1. rhombohedral F3O4PSn3 (space group R3, no. 146), +1.6% uniaxial strain along [1-100]: HSE06@PBE calculated smallest direct gap 5.016 eV [measured: unstrained F3O4PSn3 (R3): band gap = 4.31 eV (powder, 295 K, diffuse reflectance)]
2. rock-salt RbBr (space group Fm-3m), at 1 GPa: HSE06@PBE calculated smallest direct gap 5.536 eV [measured: RbBr (Fm-3m) at ambient pressure: band gap = 7.2 eV]
3. Al2O3 (space group R3m), +1.5% biaxial strain in the (0001) plane: GW (G0W0 from PBE) calculated smallest direct gap 6.348 eV [measured: unstrained Al2O3 (α, R-3c): band gap = 8.8 eV (direct)]
4. Al2SeS (space group P-6m2), on the lattice of Ga2SeS: r2SCAN+D3(BJ) calculated smallest direct gap 2.637 eV